La2MnFeO6 (R-3) was studied in r²SCAN, where its largest spin moment on one atom equals 3.440 μB.
GaZnAgSe₃ (Cm) was studied in HSE, where its calculated smallest direct gap equals 1.109 eV.
Within GGA-PBEsol, alpha-stannous sulfide (Pnma) (under 1.5 GPa pressure) is found to have a volume of 22.5 Å³ per atom. When SnS (Pnma) at ambient pressure is measured, the volume is 24.19 Å³/atom (diffraction).
Within r²SCAN, V3ReW2P6 (P-31m) is found to have a volume of 13.7 Å³ per atom.
Within LDA, RbBrCl₂ (R3̄m) is found to have a lowest optical phonon at the zone centre (negative if imaginary) of 66.58 cm⁻¹.
Zn₂AuBaSi (I4mm) was studied in WC, where its volume equals 20.8 Å³ per atom.
AuAgSc (I4mm) was studied in PET-OMat-S (machine-learned potential), where its formation energy equals -0.60 eV per atom.
Li₂CaS₂ (P3̄m1) was studied in HSE06+D3(BJ), where its calculated band gap equals 4.38 eV.